Computed values

Q: What does revPBE+D3 give for MnBaF4 (space group Cmc2_1)?
A: The bulk modulus B is 50 GPa.

Task: estimate the r2SCANh result for alpha-IrLi2O3.
Answer: bulk modulus B 140 GPa
Measurements on IrLi2O3 (C2/m) find a bulk modulus of 106 GPa (single crystal, synchrotron single-crystal XRD to 3.8 GPa).

Q: What does PBEsol, Reuss's bound at 300 K, on the crystal relaxed again in that give for Ta4AlC3 (space group P63/mmc)?
A: The bulk modulus B is 242 GPa.
Experimentally, it has a bulk modulus of 261 GPa (high-pressure X-ray diffraction).

Q: What does PBEsol, Reuss's bound, as under hydrostatic pressure give for titanite-type CaSi2O5 (space group C2/c)?
A: The bulk modulus B is 163 GPa.
In the lab, it shows a bulk modulus of 178.2 GPa (titanite structure, A2/a, isothermal, high-pressure phase, K' fixed at 4, high-pressure X-ray diffraction).

Task: estimate the vdW-DF2 result for dhcp La (space group P6_3/mmc).
Answer: bulk modulus B 27 GPa
Measurements on La (P63/mmc) find a bulk modulus of 24.3 GPa (300 K).

Q: What does HSEsol give for cubic UO2?
A: The bulk modulus B is 223 GPa.
Experimentally, it has a bulk modulus of 209 GPa (uraninite, 298 K, adiabatic).

Q: What does revTPSS give for TbIG (Fe5Tb3O12)?
A: The bulk modulus B is 159 GPa.

Task: estimate the r2SCAN+rVV10 result for monoclinic CsH2PO4 (space group P2_1/m).
Answer: bulk modulus B 27 GPa

Q: What does rVV10 give for hematite (Fe2O3)?
A: The bulk modulus B is 169 GPa.
When Fe2O3 (R-3c) is measured, the bulk modulus is 206.6 GPa (hematite, 298 K, adiabatic).

Q: What does BLYP give for K2MgC2O6 (space group R-3m)?
A: The bulk modulus B is 46 GPa.
Experimentally, it has a bulk modulus of 57 GPa (single crystal, synchrotron single-crystal XRD in a diamond-anvil cell).

Task: estimate the MS2 result for Cr2ZnO4 (space group Fd-3m).
Answer: bulk modulus B 201 GPa
Experiment gives it a bulk modulus of 183.1 GPa (spinel).

Q: What does r2SCAN, Reuss's bound, as under hydrostatic pressure give for Cs2W3O9(TeO3) (space group P63)?
A: The bulk modulus B is 46 GPa.